DFT (PBE) gives CoAgAl (P3m1, no. 156) (+1.6% equibiaxial strain in (0001)) a volume of 14.8 Å3/atom.
Measurements on unstrained PtSn4 (Ccce) find a volume of 23.39 Å³/atom (diffraction). MACE-MPA-0 (machine-learned potential) predicts that PtSn4 (Ccce, no. 68) (-1% equibiaxial strain in (001)) has a volume of 24.2 Å3/atom.
In experiments on unstrained NiAl (Pm-3m), the volume is 11.96 Å³/atom (diffraction). DFT (PBE) gives B2 NiAl (Pm-3m) (+0.75% biaxial strain in the (111) plane) a volume of 12.2 Å3/atom.
PET-OMat-S (machine-learned potential) gives Sr2ZrTiO6 (Amm2, no. 38) (at a pressure of 8 GPa) a volume of 12.9 Å3/atom.
DFT (PBE) gives ZrTiN2 (P4/mmm, no. 123) (+2.4% equibiaxial strain in (001)) a volume of 11.4 Å3/atom.
DFT (PBE) gives HfZr4N5 (R-3m, no. 166) (under uniaxial strain of +3% in the [0001] direction) a volume of 12.2 Å3/atom.
rigid-ion Morse (force field) predicts that Mn2CoO3 (Immm, no. 71) (-1.6% equibiaxial strain in (001)) has a volume of 10.3 Å3/atom.
DFT-LDA predicts that GeSb2Se2Te2 (I-4m2, no. 119) has a volume of 26.7 Å3/atom.
SevenNet-0 (machine-learned potential) gives L10 CoNi (at a pressure of 10 GPa) a volume of 10.2 Å3/atom.
LAK gives ZrTi4N5 (R-3m, no. 166) a volume of 10.3 Å3/atom.
DFT (PBEsol) predicts that MgCd2Cu2HgO6 (Cm, no. 8) has a volume of 13.7 Å3/atom.
PET-OMat-S (machine-learned potential) predicts that PtPdNiSi6 (Imm2) has a volume of 15.4 Å3/atom.
DFT (PBE) gives HfSnTe4 (I-4, no. 82) (-1.2% equibiaxial strain in (001)) a volume of 40.4 Å3/atom.
MACE-MPA-0 (machine-learned potential) gives In4GeO8 (C2/m, no. 12) a volume of 14.1 Å3/atom.
When unstrained CuCr2O4 (I41/amd) is measured, the volume is 10.10 Å³/atom (293 K, diffraction). DFT (PBE) gives cubic spinel copper(II) chromite (+0.75% equibiaxial strain in (111)) a volume of 10.6 Å3/atom.
PET-OMAD-S (machine-learned potential) predicts that Li2CuClBr2 (P3m1) has a volume of 18.2 Å3/atom.
r2SCAN meta-GGA gives Sc2InAl2N5 (R-3m, no. 166) (under uniaxial strain of +2% in the [0001] direction) a volume of 10.6 Å3/atom.
r2SCAN meta-GGA predicts that Ge7C (Amm2, no. 38) has a volume of 20.0 Å3/atom.
When TiCl4 (P21/c) is measured, the volume is 29.62 Å³/atom (150 K, diffraction). DFT-LDA gives titanium(IV) chloride (P2/c, no. 13) a volume of 22.1 Å3/atom.
DFT-LDA predicts that FeSi-type RuSi (P213) (+0.75% biaxial strain in the (001) plane) has a volume of 12.9 Å3/atom.
DFT (PBEsol) gives GaAsP2Se6 (P21, no. 4) (+2% equibiaxial strain in (100)) a volume of 24.5 Å3/atom.
PET-MAD-S 1.6 (machine-learned potential) gives CdZnS2 (P3m1) a volume of 22.4 Å3/atom.
SevenNet-0 (machine-learned potential) gives TiSn2GeO8 (Cmm2, no. 35) a volume of 11.4 Å3/atom.
Experimentally, unstrained SiO2 (C2221) has a volume of 15.08 Å³/atom (diffraction). PBE+D3(BJ) predicts that orthorhombic tridymite (silicon dioxide) (C2221, no. 20) (under uniaxial strain of +1.5% in the [100] direction) has a volume of 14.9 Å3/atom.
SevenNet-l3i5 (machine-learned potential) gives SiGe (Cm, no. 8) a volume of 22.0 Å3/atom.
DFT (PBEsol) predicts that AgZn2GaO4 (P2/m) has a volume of 11.3 Å3/atom.
r2SCAN meta-GGA gives HfTiSbP (P-3m1, no. 164) (ordered, space group P3m1, 10% unlike pairs) a volume of 19.3 Å3/atom.
As measured, TiS2 (P-3m1) has a volume of 19.14 Å³/atom (diffraction). PBE+D3(BJ) predicts that titanium(IV) sulfide (P-3m1, no. 164) has a volume of 17.9 Å3/atom.
rev-vdW-DF2 predicts that LuZn3PAs2 (P-6m2, no. 187) (under uniaxial strain of -0.5% in the [0001] direction) has a volume of 25.4 Å3/atom.
DFT (PBE) predicts that AlBAs2 (R3m, no. 160) has a volume of 18.7 Å3/atom.
DFT (PBEsol) gives Hf3TiAl2C2 (P3m1) (-0.75% biaxial strain in the (10-10) plane) a volume of 15.5 Å3/atom.
GFN1-xTB (tight binding) gives InGaN2 (Cm, no. 8) (under uniaxial strain of +0.5% in the [010] direction) a volume of 14.9 Å3/atom.